Computed values

Task: estimate the HSE12s result for V2Zn5Fe (C222) (on the lattice of V2AlZn5).
Answer: calculated band gap 0.00 eV

Task: estimate the PBEsol+DMFT result for NbScAs (P4/nmm).
Answer: calculated band gap 0.00 eV

Q: What does HSE12s give for BiCdCs (P4/nmm)?
A: The calculated band gap is 0.00 eV.

Task: estimate the HSE result for hP12-WB2 (P63/mmc).
Answer: calculated band gap 0.00 eV
In the lab, WB2 (P63/mmc) shows a band gap of 0 eV (metallic, no gap).

Task: estimate the mBJ result for PbZnF₆ (R3̄) (uniaxially strained by +1% along [11̄00]).
Answer: calculated band gap 3.32 eV

Task: estimate the r²SCAN result for ordered MgTe₀.₇₅Se₀.₂₅ (Pm3̄m).
Answer: calculated band gap 0.97 eV

Task: estimate the LDA (VWN) result for MoZrS₃Te (P3m1).
Answer: calculated band gap 0.00 eV

Task: estimate the optB88-vdW result for Ba4Se3Te (Pmmm).
Answer: calculated band gap 1.75 eV

Task: estimate the GGA-PBEsol result for Pd₅Mg (Cmmm) (under 4.5 GPa pressure).
Answer: calculated band gap 0.00 eV

Task: estimate the HSE result for Rh₃Ca₂As (R3̄m).
Answer: calculated band gap 0.00 eV

Q: What does SCAN give for NbAlSr₂O₆ (I4/m) (remark: doubtful)?
A: The calculated band gap is 3.47 eV.

Q: What does DD-RSH-CAM give for In2GaF5 (I4mm) (+2% uniaxial strain along [110])?
A: The calculated band gap is 4.59 eV.

Task: estimate the HSE result for α-GaAgO₂ (R3̄m) (under uniaxial strain of -3% in the [0001] direction, other dimensions fixed).
Answer: calculated band gap 2.27 eV
Experiment gives unstrained GaAgO2 (α, R-3m) a band gap of 2.4 eV.

Q: What does HSE give for Mo₂HfSi₂C₅ (R3m)?
A: The calculated band gap is 0.00 eV.

Task: estimate the rVV10 result for CaAuLi (Imm2) (at 4.5 GPa).
Answer: calculated band gap 0.00 eV
Experiment gives CaAuLi (Pnma) at ambient pressure a band gap of 0 eV (metallic, no gap).

Task: estimate the HSE result for ordered SrSe₀.₅Te₀.₅ (P4/mmm).
Answer: calculated band gap 2.70 eV